Simulation summary

r2SCAN meta-GGA gives the (112) surface of RuFe4Si5 (space group #123) (treated as non-magnetic) a work function of 4.81 eV.
r2SCAN meta-GGA gives the (01-11) surface of V2HfSr3O9 (space group #164) a surface energy of 1.23 J/m².
r²SCAN+rVV10 gives MnGe4Te2 (space group #164) a density of 5.56 g/cm³, an energy above competing phases of 56 meV/atom, a cohesive energy of 3.66 eV/atom and a states at Fermi level of 0.14 per eV per atom.
r²SCAN+rVV10 predicts that rock-salt CaTe (space group Fm-3m) has a volume of 32.0 Å³ per atom. Experiment gives CaTe (Fm-3m) a volume of 31.93 Å³/atom (diffraction).
r²SCAN with the gap of HSE06, with independent particles gives dolomite-type MgSnB2O6 a highest principal long-wave refractive index of 1.76 and an energy of the single oscillator that stands for its dispersion of 12.4 eV.
HSE06 hybrid DFT gives MoVTe2Cl6O3F7 (space group #6) a theoretical band gap of 4.01 eV.
r2SCAN meta-GGA predicts that CoNaGeO4 (space group #10) has an energy of formation of -1.72 eV per atom.
r2SCAN meta-GGA gives SnSrSb2 (space group #122) a theoretical band gap of 0.28 eV.